Calculated properties

- Mg2ZnHgSTe3 in Pmm2, no. 25, (001) in-plane biaxial strain of -1%: MACE-MPA-0 (machine-learned potential) energy relative to the unstrained structure 0.836 meV/atom, mean in-plane normal stress in the tension-positive convention -0.434 GPa
- SiC in I-4m2, no. 119, (001)-plane biaxial strain: +2%, cell clamped out of plane: PBE+D3(BJ)-ATM (remark: doubtful) energy relative to the unstrained structure 9.333 meV/atom
- LaScO3 in P3m1, no. 156, 8 GPa: AM05 (remark: doubtful) hole effective mass m_h* harmonically averaged over directions 2.157 m_0
- Al3SbAs2 in P3m1, no. 156, (0001) in-plane biaxial strain of -1.5%: LDA hole effective mass m_h* harmonically averaged over directions 0.242 m_0, energy relative to the unstrained structure 5.132 meV/atom, mean in-plane normal stress in the tension-positive convention -2.319 GPa
- cubic InN: PBE bulk modulus B_0 124 GPa; vs measured: InN (wurtzite, P63mc): bulk modulus 144 GPa (X-ray diffraction)
- V2O5 in I4/mmm, no. 139, 2 GPa: PBEsol average DOS within approximately ±0.2 eV of the Fermi level 0.299 states/eV per atom
- CuAu-ordered InGaP2 in P-4m2: GFN1-xTB (tight binding) stiffness matrix element C44 42.38 GPa
- RbLiF2 in C2/c, no. 15, +2% uniaxial deformation along [100]: PET-MAD-S 1.6 (machine-learned potential) V/N 15.7 Å^3/atom; vs measured: unstrained RbLiF2 (C2/c): volume 15.92 Å³/atom (diffraction)
- PdS2 in Pbca, no. 61, (001) in-plane biaxial strain of -2.4%: LAK theoretical bandgap energy 0.35 eV; vs measured: unstrained PdS2 (Pbca): band gap 0.7 eV
- NdFeSi in P4/nmm, no. 129: PBE average DOS within approximately ±0.2 eV of the Fermi level 1.689 states/eV per atom, spin polarization near E_F 51.26 %, largest local magnetic moment (spin contribution) 3.073 μ_B
- InGa2ScN4 in P3m1, no. 156, +1% uniaxial deformation along [0001]: PBE theoretical bandgap energy 1.14 eV
- HfTi7Si8 in Pmmm, no. 47, -1.6% uniaxial deformation along [010]: PBEsol V/N 14.4 Å^3/atom
- BiOBr in P4/nmm, no. 129, lattice fixed to that of BiOCl: LDA (remark: doubtful) hole effective mass m_h* harmonically averaged over directions 0.900 m_0
- Li4OI2 in I4/mmm, no. 139: PBEsol V/N 17.9 Å^3/atom
- Fe3CoNi8 in Pmmm: MACE-MPA-0 (machine-learned potential) enthalpy of formation -0.08 eV atom⁻¹
- BaCaTi2O6 in P4/mmm, no. 123, +1% uniaxial deformation along [110]: PBEsol energy relative to the unstrained structure 0.959 meV/atom, stress along the uniaxial loading direction (positive for tension) 2.820 GPa
- Zn3As2 in Ia-3, no. 206, (001)-plane biaxial strain: +2%, cell clamped out of plane: PBE mean nearest-neighbour (NN) spacing 2.505 Å, distance from arsenic to the closest atom in its first coordination shell 2.490 Å, maximum first-shell As–neighbour separation r_max 2.615 Å
- LaPb3 in Pm-3m, no. 221, lattice fixed to that of LaSn3: PET-OMat-S (machine-learned potential) bulk modulus B_0 72 GPa
- HfSiO4 in C2, no. 5, 4 GPa: PBEsol (remark: doubtful) m_e* 1.03 m_0
- ZnSiO3 in R32, no. 155: rSCAN (remark: doubtful) hole effective mass m_h* harmonically averaged over directions 1.335 m_0
- NaFeSn2O6 in C2/c, no. 15, FM: LDA theoretical bandgap energy 0.28 eV
- Ge2Zn3As2O2 in I4/mmm, no. 139: revPBE (remark: doubtful: it includes the strain energy of another functional's geometry) enthalpy of formation -0.24 eV atom⁻¹
- graphite (C) in P63/mmc, no. 194, (0001) in-plane biaxial strain of -0.5%: GFN1-xTB (tight binding) energy relative to the unstrained structure 2.034 meV/atom, mean in-plane normal stress in the tension-positive convention -7.711 GPa
- BaInO2I in Cmcm, no. 63: r2SCAN+D3(BJ) (remark: doubtful) hole effective mass m_h* harmonically averaged over directions 1.305 m_0